Hf5Re24 (I-43m) by r2SCAN → first-neighbor distance r(Re–Re) 2.50 Å, nearest-neighbour bond length d(Hf–Re) 2.77 Å
Br<sub>6</sub>CuSbTl (No. 5) by r2SCAN+rVV10 shifted to the HSE06 gap → n (λ = 589 nm, E at 23° to a) 1.98, index of refraction at 589 nm for light polarized 18° from the c-axis 2.26, n<sub>b</sub>(589 nm) 2.64
AsSbSr (No. 11) by r2SCAN+rVV10 (remark: metallic, and in good metals electrons carry most of the heat) → B/G 1.64, compressional wave velocity 3.74 km s⁻¹, transverse elastic wave velocity v<sub>t</sub> 2.17 km s⁻¹, average elastic wave velocity v<sub>m</sub> 2.41 km s⁻¹, Debye temperature θ<sub>D</sub> 234 K, lower limit of lattice thermal conductivity 0.48 W/m·K
cubic CdIn<sub>2</sub>S<sub>4</sub> by r2SCAN → modulus of rigidity 24.5 GPa, modulus of elasticity in tension 66.1 GPa, ν 0.35, density ρ 4.80 g/cc, hydrostatic bulk modulus 73.5 GPa, elastic anisotropy index Aᵁ 1.8; vs expt.: density 4.93 g/cm³ (spinel), bulk modulus 78 GPa (powder, high-pressure X-ray diffraction)
CaFeRh (Imma) by r2SCAN → E<sub>form</sub> -0.2 eV atom⁻¹
Cl<sub>3</sub>CuRb (No. 15) by r2SCAN → E<sub>form</sub> -1.4 eV atom⁻¹
Al<sub>4</sub>LaNi (No. 63) by r2SCAN → E<sub>form</sub> -0.6 eV atom⁻¹
Se<sub>3</sub>TeZn<sub>4</sub> (No. 215) by r2SCAN+rVV10 → B<sub>0</sub> 63 GPa
CoLa<sub>2</sub>N<sub>2</sub> (No. 139) by r2SCAN → mean atoms-in-molecules (AIM) basin volume for La 20.3 Å3, mean atoms-in-molecules (AIM) basin volume for Co 16.9 Å3, mean atoms-in-molecules (AIM) basin volume for N 14.3 Å3
Rh<sub>2</sub>Sb (No. 62) by r2SCAN → nearest-neighbour bond length d(Rh–Sb) 2.58 Å
GeSbZr<sub>4</sub> (No. 124) by r2SCAN → E<sub>form</sub> -0.7 eV atom⁻¹
Al<sub>8</sub>VW<sub>2</sub> (No. 12) by r2SCAN → saturation magnetisation μ_0M_s 0.063 T, spin polarization at E<sub>F</sub> -45 %